First-principles data

| formula | space group | case | functional | calculated VBM–CBM gap [eV] | observed |
|---|---|---|---|---|---|
| AlPO4 | I-4, #82 | - | r2SCAN | 6.49 | AlPO4 (phase not stated): optical gap = 8.1 eV |
| cubic perovskite VPbO3 | - | - | HSE06 | 0.00 | - |
| Sn2GeN4 | P21/m | - | PBEsol | 0.53 | - |
| Ga2PAs | P3m1 | - | GW (G₀W₀@PBE) | 1.56 | Ga2PAs (alloy, F-43m): band gap = 2.0 eV (300 K) |
| SnHfSrBaO6 | P4/nmm, #129 | - | r2SCAN | 3.24 | - |
| YF3 | Pnma | +3% biaxial strain in the (001) plane | PBE | 7.58 | - |
| ordered Sn0.75Si0.25O2 | R-3, #148 | biaxial ε_∥ = +1%, (0001) plane | optB88-vdW | 0.53 | - |
| ordered Ga0.75Al0.25N | P3m1, #156 | biaxial ε_∥ = +1%, (0001) plane | GW (G₀W₀@PBEsol) | 3.70 | Ga0.75Al0.25N (alloy, P63mc): band gap = 3.95 eV (film, 106 nm, 300 K, spectroscopic ellipsometry) |
| AlInO3 | R3m, #160 | - | PBE+D3(BJ) | 0.53 | - |
| GeSb2Te4 | - | freestanding sheet, +4% uniaxial strain along the shortest lattice vector, other dimensions fixed | rSCAN | 0.23 | - |
| IrMo | R-3m, #166 | - | r²SCAN+rVV10 | 0.00 | IrMo (Pmma): band gap = 0 eV (a metal, no gap) |
| BiPb | P4/mmm, #123 | biaxial ε_∥ = -2%, (110) plane | SCAN | 0.00 | - |